Simulation summary

| Formula | Space group | Case | Functional | Volume [Å³/atom] | observed |
|---|---|---|---|---|---|
| Cu3Au-type Pd3Sn | - | ε_biax = +0.75% in the (111) plane | r2SCAN | 16.1 | unstrained Pd3Sn (Pm-3m): volume = 15.71 Å³/atom (diffraction) |
| Ti3Zn2Ga | Cmmm | - | PBEsol | 14.9 | - |
| monoclinic Sr2Zn3Al | Cm, No. 8 | - | HSE06 | 24.9 | - |
| monoclinic AgAl5 | C2/m, No. 12 | - | EAM (force field) | 16.7 | - |
| monoclinic Rb2BaThSe4 | P2/m, No. 10 | - | r²SCAN+D3(BJ)+SOC | 35.2 | - |
| orthorhombic La2PdCu3 | Pmm2, No. 25 | - | PBEsol | 20.3 | - |
| orthorhombic PdAu3 | Pmm2, No. 25 | - | PBEsol | 16.4 | - |
| rhombohedral In4NAs2P | R3m, No. 160 | - | LDA | 23.6 | - |
| wurtzite CdSe | P63mc | +1% biaxial strain in the (10-10) plane | HSEsol | 28.2 | unstrained CdSe (P63mc): volume = 28.05 Å³/atom (diffraction) |
| monoclinic HfSn2PtS8 | C2/m, No. 12 | ε_biax = +3% in the (100) plane | HSE06 | 23.5 | - |
| tetragonal BaMg2PtAu | I4mm, No. 107 | - | r²SCAN+SOC | 23.8 | - |
| tetragonal BaAl2Te4 | I422, No. 97 | - | LDA | 32.9 | BaAl2Te4 (P4/nbm): volume = 34.77 Å³/atom (diffraction) |